First-principles data

HSE06 gives the (100) surface of ZrTiO4 [P-421m] (9.4 Å film) a calculated band gap of 4.62 eV. Measurements on bulk ZrTiO4 (alloy, Pbcn) find a band gap of 3.65 eV (diffuse reflectance at room temperature).
MVS gives Pb2HfNbO6 [I4mm] a density of states within about 0.4 eV of the Fermi level of 0.388 states/eV per atom.
PBEsol predicts that SnSr$_3$Ge$_2$F$_{18}$ [R32] has an energy of mixing from SrSnF6 and SrGeF6 in the P312 structure of -5.819 meV/atom.
HSE06 predicts that the (11-20) surface of LiBa2AgP2 [P-6m2] (8.9 Å film) has an electron affinity of 2.07 eV.
PBEsol predicts that PdNi [P3m1] has a longitudinal speed of sound in a polycrystal of 5.360 km/s, a transverse speed of sound in a polycrystal of 2.645 km/s and an elastic Debye temperature of 378.7 K.
r²SCAN predicts that Ni$_{Pd}$ (10-fold site) in Pd$_{12}$Ca [P6/mmm] (1 of 36 replaced) has a density of states within about 0.4 eV of the Fermi level of 1.271 states/eV per atom, a spin polarisation near the Fermi level of -9.07 % and a largest spin moment on one atom of 1.208 μB.
HSE06 predicts that the (110) AlScYMg surface [F$\bar{4}$3m] (thickness t = 7.5 Å) has a density of states within about 0.2 eV of the Fermi level of 0.490 states/eV per atom.
r²SCAN predicts that AlGa$_2$MgCa [I$\bar{4}$m2] has a calculated band gap of 0.00 eV.
EV93 gives Au$_7$Mn [C2/m] a density of states within about 0.4 eV of the Fermi level of 0.316 states/eV per atom, a spin polarisation near the Fermi level of -7.33 % and a largest spin moment on one atom of 4.064 μB.
r²SCAN predicts that Sr$_{Rb}$ in BaRbBr$_3$ [Pmmn] (1 of 6 replaced) has a net spin moment of the cell of 1 μB and a largest spin moment on one atom of 0.054 μB.
HSE06 predicts that the (001) TaTiO$_4$ surface [P2/c] (thickness t = 5.0 Å) has a largest spin moment on one atom of 0.398 μB.
r²SCAN gives S$_{P}$ in WPO$_5$ [C2/c] (1 of 4 replaced) a substitution energy of 5.28 eV.
HISS+SOC predicts that the (110) In$_2$PBi surface [I$\bar{4}$2d] (thickness t = 6.7 Å) has a calculated band gap of 0.63 eV.
r²SCAN gives Sn$_{In}$ (site 2 of 2) in ordered InP$_{0.5}$As$_{0.5}$ [Pmc2$_1$] (1 of 16 replaced) a lattice constant a of 4.261 Å, a lattice constant b of 7.395 Å, a lattice constant c of 6.940 Å, a mean distance from the doped site to its 4 nearest neighbours of 2.623 Å and a change in volume per atom of 1.031 %.
r²SCAN gives Te$_{Sb}$ (next to 1 Mo, 1 P and 2 W) in ordered W$_{0.5}$Mo$_{0.5}$PSb [Cm] (25% Te substitution) a density of states within about 0.4 eV of the Fermi level of 0.337 states/eV per atom.
r²SCAN gives PdCu$_3$Ir$_4$ [C222] a mean distance from Pd to its 12 nearest neighbours of 2.671 Å.
r²SCAN predicts that a neutral Au-on-K antisite in RbKAuP [Ama2] (32-atom cell, from the pure elements) has a formation energy of 0.73 eV.
MS1 predicts that Ni$_{Zn}$ in Al$_3$ZnNb$_2$ [P6$_3$/mmc] (1 of 6 replaced) (remark: doubtful: it includes the strain energy of another functional's geometry) has a substitution energy of -1.53 eV.
r²SCAN+SOC predicts that the (110) ordered Hf$_{0.4}$Zr$_{0.6}$N surface [I4/mmm] (thickness t = 9.1 Å) has a work function of 1.96 eV.
rev-vdW-DF2 predicts that VHfS$_2$Te$_2$ [P2/m] has a density of states within about 0.2 eV of the Fermi level of 0.614 states/eV per atom, a spin polarisation near the Fermi level of 59.04 % and a largest spin moment on one atom of 1.234 μB.
LDA predicts that ScZr4In [Cmmm] (remark: doubtful: it includes the strain energy of another functional's geometry) has a formation energy of -0.17 eV/atom.
HSE06 predicts that I$_{Te}$ in Bi$_2$Ba$_5$OTe [P4/mmm] (1 of 4 replaced) has a calculated widest gap near the Fermi level of 0.887 eV and a calculated gap between filled and empty levels of 0.000 eV.
r²SCAN predicts that NbSnS2Se2 [C2/m] (remark: doubtful: it includes the strain energy of another functional's geometry) has a formation energy of -0.70 eV/atom.
HSE06 predicts that N$_{C}$ (site 2 of 2) in Lu$_4$B$_3$C$_4$ [P2/m] (1 of 16 replaced) (remark: doubtful: the cells may differ in a second way, such as a distortion that only some of them made, so their differences needn't come from the stated change) has a substitution energy of -2.30 eV.
LDA gives YTiCu2Pd4 [Pmm2] (remark: doubtful: it includes the strain energy of another functional's geometry) a formation energy of -0.52 eV/atom.
r²SCAN predicts that the (010) Ta$_2$AlScO$_8$ surface [Cmmm] (thickness t = 10.1 Å) has an electron affinity of 4.67 eV.
TM predicts that Mg2NiPdO6 [R3] (remark: doubtful) has a mean electron effective mass of 4.55 m_e.
r²SCAN+rVV10 gives Ge$_{B}$ in Ba$_4$B$_2$N$_4$O [Cmce] (1 of 8 replaced) (remark: doubtful: it includes the strain energy of another functional's geometry) a substitution energy of 4.28 eV.
PET-OMat-S+D3(BJ) (machine-learned potential) predicts that GaAuBrI$_3$ [P1] has a lowest optical phonon at the zone centre (negative if imaginary) of 29.88 cm⁻¹.
r²SCAN+D4+SOC gives the (10$\bar{1}$1) ThNa$_2$P$_2$ surface [P$\bar{3}$m1] (thickness t = 10.1 Å) an electron affinity of 2.01 eV.
HSE03+SOC predicts that the (010) ordered Cs$_{0.4}$Li$_{0.6}$I surface [C2/m] (thickness t = 4.7 Å) has a calculated band gap of 4.59 eV.
PBEsol gives the (010) surface of YScO4 [Cm] (8.9 Å film) a calculated smallest direct gap of 2.794 eV.